DFT results

r2SCAN meta-GGA predicts that hexagonal EuB₂O₃F₂ [P6₃cm] has a V/N of 9.9 A^3/atom. r2SCAN+U predicts that monoclinic LiVO₃ [C2/c] has a V/N of 11.6 A^3/atom. r2SCAN+U predicts that monoclinic MnPd₂O₆ [P2/m] has a V/N of 10.9 A^3/atom. r2SCAN meta-GGA predicts that tetragonal CdF₂ [P4₂/mnm] has a V/N of 15.3 A^3/atom. Experiment gives CdF2 (Fm-3m) a volume of 13.03 Å³/atom (diffraction).